First-principles data

DFT-HSE06 run on TiNbSi (P4/nmm) (remark: without LO-TO splitting) finished: highest optical phonon frequency at Γ = 397 1/cm
r2SCAN+rVV10 run on Ba2PdGa (R3m) finished: theoretical band gap = 0.00 eV
PET-OMAD-S+D3(BJ) (machine-learned potential) run on cubic BAs (F-43m), ε_[001] = -1%, uniaxial finished: volume = 13.2 Å^3/atom [experiment: unstrained BAs (F-43m): volume 13.63 Å³/atom (diffraction)]
PET-OMat-S (machine-learned potential) run on PdNi2AgSn2 (Cmmm), (100) in-plane biaxial strain of +1.6% finished: lowest Γ-point phonon frequency excluding acoustic modes (imaginary reported as negative) = 30.52 1/cm